Calculated properties

MACE-MPA-0 (machine-learned potential) run on MnFe2CuGe2 (P3m1) finished: elastic constant C44 = 31.28 GPa
PET-OMAD-S (machine-learned potential) run on S3MoO12 (R-3) finished: elastic constant C44 = 141.9 GPa, Poisson's ratio (Hill average) = 0.081, longitudinal speed of sound in a polycrystal = 7.374 km/s, transverse speed of sound in a polycrystal = 4.980 km/s, elastic Debye temperature = 755.5 K
PET-OMat-S (machine-learned potential) run on Co5Pt3Ni2 (P4/mmm) finished: elastic constant C44 = 132.1 GPa, Poisson's ratio (Hill average) = 0.172, longitudinal speed of sound in a polycrystal = 4.402 km/s, transverse speed of sound in a polycrystal = 2.772 km/s, elastic Debye temperature = 392.2 K
MACE-MPA-0 (machine-learned potential) run on Ca2TiSiO6 (P4/mmm) finished: elastic constant C44 = 131.9 GPa
MACE-MPA-0 (machine-learned potential) run on ordered IrNiGe0.5Si0.5 (P-6m2) finished: elastic constant C44 = 68.36 GPa
rigid-ion Morse (force field) run on Ba3Sn2O7 (I4/mmm) finished: elastic constant C44 = 40.88 GPa
MACE-MPA-0 (machine-learned potential) run on In2GaP2As (P3m1) finished: elastic constant C44 = 23.76 GPa, Poisson's ratio (Hill average) = 0.311, Vickers hardness (empirical estimate) = 4.100 GPa, longitudinal speed of sound in a polycrystal = 4.595 km/s, transverse speed of sound in a polycrystal = 2.406 km/s, elastic Debye temperature = 271.4 K
DFT (PBE) run on In (Fm-3m) finished: elastic constant C44 = 8.21 GPa
PET-MAD-S 1.6 (machine-learned potential) run on HfTa2MoC4 (R3m) finished: elastic constant C44 = 203.9 GPa, Poisson's ratio (Hill average) = 0.257, longitudinal speed of sound in a polycrystal = 5.979 km/s, transverse speed of sound in a polycrystal = 3.420 km/s, elastic Debye temperature = 505.9 K
SevenNet-l3i5 (machine-learned potential) run on Zr4CrN5 (I4/m) finished: elastic constant C44 = 81.10 GPa, Poisson's ratio (Hill average) = 0.310, longitudinal speed of sound in a polycrystal = 6.964 km/s, transverse speed of sound in a polycrystal = 3.655 km/s, elastic Debye temperature = 535.8 K
r2SCAN meta-GGA run on NbP (I41md) finished: elastic constant C44 = 108.2 GPa, Poisson's ratio (Hill average) = 0.257, longitudinal speed of sound in a polycrystal = 7.339 km/s, transverse speed of sound in a polycrystal = 4.199 km/s, elastic Debye temperature = 551.6 K; vs lab value: C44 = 109 GPa (tetragonal non-centrosymmetric, single crystal, 77 K, ultrasound pulse-echo)
WC run on half-Heusler TaFeSb finished: elastic constant C44 = 84.03 GPa, Poisson's ratio (Hill average) = 0.285, longitudinal speed of sound in a polycrystal = 5.316 km/s, transverse speed of sound in a polycrystal = 2.916 km/s, elastic Debye temperature = 374.8 K
DFT (PBEsol) run on fluorite-type PtAl2 (Fm-3m) finished: elastic constant C44 = 48.51 GPa, Poisson's ratio (Hill average) = 0.356, longitudinal speed of sound in a polycrystal = 4.949 km/s, transverse speed of sound in a polycrystal = 2.343 km/s, elastic Debye temperature = 303.7 K
SevenNet-l3i5 (machine-learned potential) run on La2YAlO6 (R-3) finished: elastic constant C44 = 42.90 GPa, Poisson's ratio (Hill average) = 0.336, longitudinal speed of sound in a polycrystal = 5.898 km/s, transverse speed of sound in a polycrystal = 2.935 km/s, elastic Debye temperature = 413.2 K
PET-OMat-S (machine-learned potential) run on Sn2CGe (P3m1) finished: elastic constant C44 = 29.13 GPa, Poisson's ratio (Hill average) = 0.304, Vickers hardness (empirical estimate) = 4.245 GPa, longitudinal speed of sound in a polycrystal = 4.124 km/s, transverse speed of sound in a polycrystal = 2.189 km/s, elastic Debye temperature = 256.9 K
DFT (PBEsol) run on TaAs (I41md), on the lattice of TaP finished: elastic constant C44 = 108.2 GPa, Poisson's ratio (Hill average) = 0.316, longitudinal speed of sound in a polycrystal = 5.730 km/s, transverse speed of sound in a polycrystal = 2.975 km/s, elastic Debye temperature = 397.9 K
SevenNet-0 (machine-learned potential) run on La6ZnInC2 (P4/mmm) finished: elastic constant C44 = 10.10 GPa
MACE-MPA-0 (machine-learned potential) run on Li2BiNbO6 (R-3) finished: elastic constant C44 = 79.17 GPa, Poisson's ratio (Hill average) = 0.259, longitudinal speed of sound in a polycrystal = 6.040 km/s, transverse speed of sound in a polycrystal = 3.444 km/s, elastic Debye temperature = 499.1 K
PET-OMat-S (machine-learned potential) run on TiSiC2 (P63mc) finished: elastic constant C44 = 41.85 GPa, Poisson's ratio (Hill average) = 0.311, longitudinal speed of sound in a polycrystal = 8.858 km/s, transverse speed of sound in a polycrystal = 4.642 km/s, elastic Debye temperature = 676.6 K
PET-MAD-S 1.6 (machine-learned potential) run on K4PtPdF12 (R-3m) finished: elastic constant C44 = 12.11 GPa
PET-OMat-S (machine-learned potential) run on wurtzite CdTe (P63mc) finished: elastic constant C44 = 10.92 GPa, Poisson's ratio (Hill average) = 0.325, longitudinal speed of sound in a polycrystal = 3.001 km/s, transverse speed of sound in a polycrystal = 1.528 km/s, elastic Debye temperature = 153.9 K; vs lab value: CdTe (F-43m): Poisson's ratio = 0.4, longitudinal speed of sound = 3.08 km/s; CdTe (zincblende, F-43m): transverse speed of sound = 1.7 km/s (300 K), Debye temperature = 160 K (calorimetric, low-temperature limit)
PET-OMat-S (machine-learned potential) run on MoSn3S8 (R-3m) (remark: not the ground state) finished: elastic constant C44 = 23.07 GPa, Poisson's ratio (Hill average) = 0.225, longitudinal speed of sound in a polycrystal = 3.938 km/s, transverse speed of sound in a polycrystal = 2.346 km/s, elastic Debye temperature = 266.8 K
MACE-MPA-0 (machine-learned potential) run on ScGaAl2O6 (P-3m1) finished: elastic constant C44 = 127.9 GPa, Poisson's ratio (Hill average) = 0.285, longitudinal speed of sound in a polycrystal = 8.676 km/s, transverse speed of sound in a polycrystal = 4.758 km/s, elastic Debye temperature = 726.8 K
SevenNet-l3i5 (machine-learned potential) run on K2TaNbO6 (P4/mmm) finished: elastic constant C44 = 82.77 GPa, Poisson's ratio (Hill average) = 0.249, longitudinal speed of sound in a polycrystal = 7.588 km/s, transverse speed of sound in a polycrystal = 4.388 km/s, elastic Debye temperature = 613.2 K
PET-OMat-S (machine-learned potential) run on Ni4ZnAl3 (P4/mmm) finished: elastic constant C44 = 113.9 GPa
DFT (PBE) run on delta-TiN finished: elastic constant C44 = 159.9 GPa, Poisson's ratio (Hill average) = 0.230, longitudinal speed of sound in a polycrystal = 9.870 km/s, transverse speed of sound in a polycrystal = 5.848 km/s, elastic Debye temperature = 907.7 K; vs lab value: C44 = 163 GPa (cubic), Poisson's ratio = 0.222 (ceramic, hot isostatically pressed at 180 MPa, about 99.3% dense, vibrating discs), longitudinal speed of sound = 9.4 km/s (Brillouin scattering), transverse speed of sound = 5.72 km/s (Brillouin scattering), Debye temperature = 636 K (B1, calorimetric, computed per mole of metal atoms, not per mole of all atoms, low-temperature specific heat)
PET-OMat-S (machine-learned potential) run on CoAgAl2 (P4/mmm) finished: elastic constant C44 = 61.76 GPa
r2SCAN meta-GGA run on ordered Sn0.8Si0.2 (R-3m) finished: elastic constant C44 = 26.70 GPa, Poisson's ratio (Hill average) = 0.257, Vickers hardness (empirical estimate) = 4.271 GPa, longitudinal speed of sound in a polycrystal = 4.071 km/s, transverse speed of sound in a polycrystal = 2.330 km/s, elastic Debye temperature = 242.6 K
PET-OMat-S (machine-learned potential) run on ReMoO6 (P4/mmm) finished: elastic constant C44 = 90.71 GPa
PET-MAD-S 1.6 (machine-learned potential) run on In2GaPAs2 (P3m1) finished: elastic constant C44 = 27.67 GPa, Poisson's ratio (Hill average) = 0.284, Vickers hardness (empirical estimate) = 4.619 GPa, longitudinal speed of sound in a polycrystal = 4.422 km/s, transverse speed of sound in a polycrystal = 2.430 km/s, elastic Debye temperature = 273.4 K
PET-OMat-S (machine-learned potential) run on RbAg3BrICl2 (P4/mmm) finished: elastic constant C44 = 4.04 GPa
PET-OMat-S (machine-learned potential) run on ZnZrBr6 (R-3) finished: elastic constant C44 = 12.29 GPa